{"compound": "Mn3O4", "space_group": "I41/amd", "method": "PBEsol+DMFT at 600 K, paramagnetic", "largest instantaneous local moment along one axis by DMFT [μB]": 4.83, "paramagnet's largest lasting local moment along one axis by DMFT [μB]": 4.81, "gap of the paramagnet by DMFT [eV]": 2.36}
{"compound": "VCdO3", "space_group": "Pnma, #62", "method": "r2SCAN+DMFT at 600 K, paramagnetic", "largest instantaneous local moment along one axis by DMFT [μB]": 1.56, "paramagnet's largest lasting local moment along one axis by DMFT [μB]": 1.00, "gap of the paramagnet by DMFT [eV]": 1.2}
{"compound": "Bi2CoMnO6", "space_group": "C2/c", "method": "PBEsol+DMFT at 600 K, paramagnetic", "largest instantaneous local moment along one axis by DMFT [μB]": 3.16, "paramagnet's largest lasting local moment along one axis by DMFT [μB]": 2.98, "gap of the paramagnet by DMFT [eV]": 2.25}
{"compound": "monoclinic CoBa2Si2O7", "method": "PBEsol+DMFT at 600 K, paramagnetic", "largest instantaneous local moment along one axis by DMFT [μB]": 2.89, "paramagnet's largest lasting local moment along one axis by DMFT [μB]": 2.90, "gap of the paramagnet by DMFT [eV]": 4.83}
{"compound": "MnV2TeO7", "space_group": "P-1", "method": "PBEsol+DMFT at 600 K, paramagnetic", "largest instantaneous local moment along one axis by DMFT [μB]": 4.81, "paramagnet's largest lasting local moment along one axis by DMFT [μB]": 4.79, "gap of the paramagnet by DMFT [eV]": 1.14}
{"compound": "h-iron(II,III) oxide", "space_group": "Cmcm, #63", "method": "PBEsol+DMFT at 600 K, paramagnetic", "largest instantaneous local moment along one axis by DMFT [μB]": 4.75, "paramagnet's largest lasting local moment along one axis by DMFT [μB]": 4.73}
{"compound": "calcite-type vanadium borate", "space_group": "R-3c, #167", "method": "PBEsol+DMFT at 600 K, paramagnetic", "largest instantaneous local moment along one axis by DMFT [μB]": 2.16, "paramagnet's largest lasting local moment along one axis by DMFT [μB]": 1.98, "gap of the paramagnet by DMFT [eV]": 1.46}
{"compound": "Mn3Na2O7", "space_group": "P-1, #2", "method": "PBEsol+DMFT at 600 K, paramagnetic", "largest instantaneous local moment along one axis by DMFT [μB]": 3.14, "paramagnet's largest lasting local moment along one axis by DMFT [μB]": 2.94, "gap of the paramagnet by DMFT [eV]": 1.88}
{"compound": "lithium nickel phosphate (LiNiPO4)", "space_group": "Cmcm, #63", "measured": "LiNiPO4 (Pnma): optical gap = 5.1 eV (powder, main absorption edge in diffuse reflectance)", "method": "r2SCAN+DMFT at 600 K, paramagnetic", "largest instantaneous local moment along one axis by DMFT [μB]": 1.92, "paramagnet's largest lasting local moment along one axis by DMFT [μB]": 1.90, "gap of the paramagnet by DMFT [eV]": 5.65}
{"compound": "nickel niobate (NiNb2O6)", "space_group": "P42/mnm, #136", "measured": "NiNb2O6 (columbite-type orthorhombic, Pbcn): band gap = 2.2 eV", "method": "r2SCAN+DMFT at 600 K, paramagnetic", "largest instantaneous local moment along one axis by DMFT [μB]": 1.89, "paramagnet's largest lasting local moment along one axis by DMFT [μB]": 1.85, "gap of the paramagnet by DMFT [eV]": 3.11}
{"compound": "spinel cadmium manganite", "method": "PBEsol+DMFT at 600 K, paramagnetic", "largest instantaneous local moment along one axis by DMFT [μB]": 3.98, "paramagnet's largest lasting local moment along one axis by DMFT [μB]": 3.91, "paramagnet's gap by DMFT [eV]": 2.2}
{"compound": "K3V3O8", "space_group": "P-3m1", "method": "PBEsol+DMFT at 600 K, paramagnetic", "largest instantaneous local moment along one axis by DMFT [μB]": 2.14, "paramagnet's largest lasting local moment along one axis by DMFT [μB]": 1.90, "gap of the paramagnet by DMFT [eV]": 1.14}
{"compound": "V3HfO9", "space_group": "Cc, #9", "method": "PBEsol+DMFT at 600 K, paramagnetic", "largest instantaneous local moment along one axis by DMFT [μB]": 1.58, "paramagnet's largest lasting local moment along one axis by DMFT [μB]": 0.85, "gap of the paramagnet by DMFT [eV]": 0.48}
{"compound": "Fe2Sr2O5", "space_group": "Fmmm, #69", "measured": "Fe2Sr2O5 (Ima2): band gap = 2.0 eV (film, optical transmission edge)", "method": "PBEsol+DMFT at 600 K, paramagnetic", "largest instantaneous local moment along one axis by DMFT [μB]": 4.71, "paramagnet's largest lasting local moment along one axis by DMFT [μB]": 4.70, "gap of the paramagnet by DMFT [eV]": 2.2}
{"compound": "CoCs2SiO4", "space_group": "Cmc21, #36", "method": "PBEsol+DMFT at 600 K, paramagnetic", "largest instantaneous local moment along one axis by DMFT [μB]": 2.91, "paramagnet's largest lasting local moment along one axis by DMFT [μB]": 2.88}
{"compound": "nickel selenate (NiSeO4)", "space_group": "Cmcm, #63", "method": "PBEsol+DMFT at 600 K, paramagnetic", "largest instantaneous local moment along one axis by DMFT [μB]": 1.91, "paramagnet's largest lasting local moment along one axis by DMFT [μB]": 1.88, "gap of the paramagnet by DMFT [eV]": 3.9}
{"compound": "distrontium cuprate (Sr2CuO3)", "space_group": "Immm, #71", "method": "PBEsol+DMFT at 600 K, paramagnetic", "largest instantaneous local moment along one axis by DMFT [μB]": 0.92, "paramagnet's largest lasting local moment along one axis by DMFT [μB]": 0.79}
{"compound": "Mn3SnP4O16", "space_group": "Pm, #6", "method": "PBEsol+DMFT at 600 K, paramagnetic", "largest instantaneous local moment along one axis by DMFT [μB]": 4.85, "paramagnet's largest lasting local moment along one axis by DMFT [μB]": 4.84, "gap of the paramagnet by DMFT [eV]": 2.61}
{"compound": "cryolite-type sodium hexafluorochromate(III)", "method": "PBEsol+DMFT at 600 K, paramagnetic", "largest instantaneous local moment along one axis by DMFT [μB]": 3.02, "paramagnet's largest lasting local moment along one axis by DMFT [μB]": 2.93}
{"compound": "PbTiO4", "space_group": "I41md", "method": "r2SCAN+DMFT at 600 K, paramagnetic", "largest instantaneous local moment along one axis by DMFT [μB]": 1.11, "paramagnet's largest lasting local moment along one axis by DMFT [μB]": 0.05, "gap of the paramagnet by DMFT [eV]": 2.4}
{"compound": "LuV2O6", "space_group": "P-1", "method": "r2SCAN+DMFT at 600 K, paramagnetic", "largest instantaneous local moment along one axis by DMFT [μB]": 1.58, "paramagnet's largest lasting local moment along one axis by DMFT [μB]": 0.97}
{"compound": "LaCu2O4", "space_group": "C2/c", "method": "r2SCAN+DMFT at 600 K, paramagnetic", "largest instantaneous local moment along one axis by DMFT [μB]": 0.90, "paramagnet's largest lasting local moment along one axis by DMFT [μB]": 0.70}
{"compound": "Ni3(AsO4)2", "space_group": "Cmce", "method": "r2SCAN+DMFT at 600 K, paramagnetic", "largest instantaneous local moment along one axis by DMFT [μB]": 1.91, "paramagnet's largest lasting local moment along one axis by DMFT [μB]": 1.88, "gap of the paramagnet by DMFT [eV]": 4.4}
{"compound": "cobalt chromate (CoCrO4)", "space_group": "Cmcm, #63", "method": "PBEsol+DMFT at 600 K, paramagnetic", "largest instantaneous local moment along one axis by DMFT [μB]": 2.84, "paramagnet's largest lasting local moment along one axis by DMFT [μB]": 2.79, "gap of the paramagnet by DMFT [eV]": 1.45}